When Ag2SnTeO6 (R3) is calculated with DFT-PBEsol, the volume is 14 Å³/atom.
When RuAl2 (I4/mmm) is calculated with PET-OMAD-S (machine-learned potential), the volume is 14 Å³/atom.
When PbPt₃Sn₂ (R32) is calculated with DFT (r2SCAN), the volume is 21 Å³/atom.
When CdLi₂S₄Sn (I4̄2m) (-1.5% biaxial strain parallel to (001)) is calculated with DFT (r2SCAN), the volume is 22 Å³/atom. In experiments on unstrained CdLi2S4Sn (Pmn21), the volume is 22.48 Å³/atom (296 K, diffraction).
When Al₃As₄B₂N (R3m) (constrained to the Ga₃B₂NAs₄ lattice) is calculated with DFT-PBEsol, the lowest optical phonon at the zone centre (negative if imaginary) is 57.82 cm⁻¹.
When MgZnSi2Sb3P (P1) (-1.6% uniaxial strain along [001]) is calculated with DD-r2SCANH, the calculated smallest direct gap is 1.260 eV.
When AgAl₂RuTi₂ (P6̄m2) is calculated with hybrid DFT (HSE06) (remark: doubtful: it includes the strain energy of another functional's geometry), the formation energy is -0.4 eV/atom.
We ran DFT-PBEsol on AgBa₄Ge₄Zn₃ (I4̄2m) and found that its lowest optical phonon at the zone centre (negative if imaginary) is 43.80 cm⁻¹.
We ran DFT (LDA) on CLaMo₂Si₂ (P4/mmm) and found that its lowest optical phonon at the zone centre (negative if imaginary) is 129.7 cm⁻¹.
When C₂CsS₆Sc (R3̄) is calculated with mBJ (remark: doubtful), the hole mass (harmonic mean over directions) is 1.538 m_e.
We ran DFT (r2SCAN) on V2MoZn (P4/nmm) and found that its density is 7.661 g/cm³, its mean distance to the nearest neighbour is 2.616 Å, its lattice constant a is 3.083 Å, its lattice constant c is 12.01 Å and its mean distance from the Zn site to its 14 nearest neighbours is 2.842 Å.
When LiRbTe₂Zn (P3m1) is calculated with SevenNet-l3i5 (machine-learned potential), the volume is 32 Å³/atom.
When C₃Si₂Sn₃ (Fmm2) is calculated with r2SCAN+SOC, the density of states within about 0.2 eV of the Fermi level is 0.509 states/eV per atom.
We ran DFT-PBEsol on AgCo₇ (Fm3̄m) (constrained to the Co₇Cu lattice) and found that its magnetic moment is 1.4 μB/atom.
When CHf₃N₃Zr (Pmmm) is calculated with DFT-PBEsol (remark: without LO-TO splitting), the highest zone-center phonon is 615 cm-1.
When ordered In₀.₂₅Al₀.₇₅P₀.₂₅Sb₀.₇₅ (R3m) (under uniaxial strain of -1% in the [112̄0] direction) is calculated with AM05, the energy relative to the unstrained cell is 0.722 meV/atom and the uniaxial stress, positive in tension is -0.811 GPa.
When mercury(II) selenide (P3₂21) (under uniaxial strain of -0.75% in the [11̄00] direction) is calculated with DFT-PBEsol (remark: without LO-TO splitting), the highest zone-center phonon is 211 cm-1. In the lab, unstrained HgSe (F-43m) shows a highest zone-centre phonon of 132 cm⁻¹ (far-infrared reflectivity).
We ran CHGNet 0.3.0 (machine-learned potential) on nickel(II) niobate (C2/m) (remark: without LO-TO splitting) and found that its highest zone-center phonon is 802 cm-1. Measurements on NiNb2O6 (columbite, orthorhombic, Pbcn) find a highest zone-centre phonon of 882 cm⁻¹ (powder, 300 K, micro-Raman).
We ran hybrid DFT (HSE06) on La₂MgO₆Zr (R3̄) (constrained to the MgLa₂TiO₆ lattice) and found that its mean distance to the nearest neighbour is 2.066 Å and its mean distance from the Zr site to its 6 nearest neighbours is 2.035 Å.
We ran PET-OMAD-S (machine-learned potential) on CaGaGeRh₃ (P6̄m2) (remark: without LO-TO splitting) and found that its highest zone-center phonon is 290 cm-1.
We ran DFT (r2SCAN) on LaC3O6H3 (R3m) and found that its formation energy is -1.6 eV/atom.
We ran DFT (r2SCAN) on Ag₄AuSn (C2) (under uniaxial strain of -3.6% in the [001] direction) and found that its lowest optical phonon at the zone centre (negative if imaginary) is 58.65 cm⁻¹.
We ran PBEsol on HSE06 bands + spin-orbit coupling on BaMgSbH (P3m1) and found that its electron mobility at 300 K (mean over directions) is 96.99 cm²/(V s), its electron mobility at 300 K (in the basal plane) is 117.0 cm²/(V s), its electron mobility at 300 K (along c) is 57.05 cm²/(V s), its hole mobility at 300 K (mean over directions) is 56.95 cm²/(V s), its hole mobility at 300 K (in the basal plane) is 74.40 cm²/(V s) and its hole mobility at 300 K (along c) is 22.03 cm²/(V s).
We ran r2SCAN+D3(BJ)-ATM on Ca4Bi2O (I4/mmm) (+3% shear strain between [100] and [001]) (remark: without LO-TO splitting) and found that its highest zone-center phonon is 328 cm-1.
When ordered BeS₀.₅Te₀.₅ (I4̄2d) (under biaxial strain of +3.6% in the (001) plane, other dimensions fixed) is calculated with hybrid DFT (HSE06), the calculated band gap is 2.9 eV.
When AuHfTi (P4/nmm) is calculated with SCAN, the density of states within about 0.2 eV of the Fermi level is 1.006 states/eV per atom.
When S₃Se₂Sn₄Sr (Imm2) is calculated with DFT (r2SCAN), the formation energy is -0.8 eV/atom.
We ran DFT (r2SCAN) on AlB2-type vanadium diboride (P6/mmm) and found that its volume is 8 Å³/atom. Experimentally, it has a volume of 7.82 Å³/atom (diffraction).
When ordered In₀.₅Al₀.₅P₀.₇₅As₀.₂₅ (R3m) (+1.5% biaxial strain parallel to (0001)) is calculated with hybrid DFT (HSE06), the strain normal to the (0001) plane is -0.788 %.
We ran DFT (r2SCAN) on AgAuSc (I4mm) (under uniaxial strain of +2% in the [110] direction) and found that its volume is 19 Å³/atom.
When half-Heusler ZrNiGe (F-43m) (+3% biaxial strain in the (001) plane, other dimensions held) is calculated with evGW0@r2SCAN, the calculated smallest direct gap is 1.831 eV.
We ran DFT (r2SCAN) on BaSnTe₂ (P4/mmm) and found that its volume is 39 Å³/atom.